Calculated properties

GGA-PBE run on InGaAlP3 in P3m1 finished: shear modulus (Hill average) = 41.19 GPa, Young's modulus (Hill average) = 103.7 GPa, elastic constant C11 = 132.8 GPa, elastic constant C12 = 43.56 GPa, elastic constant C13 = 36.15 GPa
revTPSS run on Fe2PBr in R-3m, at p = 3 GPa finished: mean Fermi velocity = 1.822 10⁵ m/s, largest spin moment on one atom = 0.998 μB
MACE-MPA-0 (machine-learned potential) run on δ2-molybdenum mononitride, under +2.25% shear between [1-100] and [11-20] finished: energy relative to the unstrained cell = 3.033 meV/atom, shear stress = 4.341 GPa
GGA-PBEsol run on Nb2Mo5 in Fmmm, +1% strain applied along the [100] axis finished: density of states within about 0.2 eV of the Fermi level = 0.533 states/eV per atom, energy relative to the unstrained cell = 1.564 meV/atom, uniaxial stress, positive in tension = 3.460 GPa
RPBE run on ScLuO3 in R32 finished: calculated band gap = 4.4 eV
GGA-PBEsol run on SnC2O6 in C2, under +2.25% shear between [001] and [010] finished: mean electron effective mass = 0.66 electron masses
WC run on ordered Hf0.5Zr0.5N in P-6m2, uniaxial ε_[1-100] = +1%, ε⊥ = 0 finished: density of states within about 0.2 eV of the Fermi level = 0.261 states/eV per atom
HSE06@PBE run on ordered Ga0.5Al0.5As0.25P0.75 in Fmm2, uniaxial ε_[010] = +2%, ε⊥ = 0 finished: calculated band gap = 2.0 eV
SevenNet-0 (machine-learned potential) run on zinc monoxide, biaxially strained by -0.75% in the (0001) plane finished: energy relative to the unstrained cell = 0.919 meV/atom, mean in-plane stress, positive in tension = -1.585 GPa
GGA-PBE run on cadmium monosulfide in P63mc, at p = 3 GPa finished: lattice constant a = 4.123 Å, lattice constant c = 33.63 Å, density = 4.846 g/cm³, mean distance to the nearest neighbour = 2.524 Å, shortest distance from S to its first shell of neighbours = 2.523 Å, longest distance from S to its first shell of neighbours = 2.525 Å [experiment: CdS (phase not stated) at ambient pressure: density 4.82 g/cm³ (single crystal, hexagonal, class 6mm)]
PET-OMat-S (machine-learned potential) run on HfTi5C3N3 in Pm finished: bulk modulus = 252 GPa
SevenNet-0 (machine-learned potential) run on Sr2HfNbO6 in P4/mmm finished: lowest optical phonon at the zone centre (negative if imaginary) = 43.49 cm⁻¹
GGA-PBE run on copper finished: volume = 12 Å³ per atom [experiment: volume 11.79 Å³/atom (293 K, diffraction)]
GGA-PBEsol run on WSb2 in Pnnm finished: volume = 23 Å³ per atom
GGA-PBEsol run on Ti2Si3C5 in P3m1, at 20 GPa finished: lowest optical phonon at the zone centre (negative if imaginary) = 64.34 cm⁻¹
PET-OMAD-S (machine-learned potential) run on PtCu3Sn4 in P2/m (remark: without LO-TO splitting) finished: highest zone-center phonon frequency = 250 cm⁻¹
revPBE run on AgCuBr2 in R3m, +1.5% strain applied along the [0001] axis finished: mean electron effective mass = 0.21 electron masses
r²SCAN+D3(BJ) run on AsI3 in R-3, at 2 GPa (remark: doubtful) finished: longest distance from As to its first shell of neighbours = 2.907 Å
PET-MAD-S 1.6 (machine-learned potential) run on TiSi2C3 in P3m1, at p = 5 GPa finished: volume = 11 Å³ per atom
GGA-PBE run on TaVC2 in P-6m2, +1% strain applied along the [0001] axis finished: mean transverse strain = -0.293 %
r²SCAN run on Al4NP3 in R3m finished: hole mass (harmonic mean over directions) = 0.407 m_e
GGA-PBEsol run on BiAlPAs in Cc finished: density = 5.869 g/cm³, mean distance to the nearest neighbour = 2.470 Å, lattice constant a = 8.004 Å, lattice constant b = 10.14 Å, lattice constant c = 6.214 Å, β of the conventional cell = 129.9 °
rigid-ion Morse (force field) run on Nd2CoO4 in Fmmm (remark: not the ground state) finished: volume = 14 Å³ per atom
LAK run on Pb2ZrNbO6 in P4/mmm, +3% strain applied along the [110] axis finished: density of states within about 0.2 eV of the Fermi level = 0.343 states/eV per atom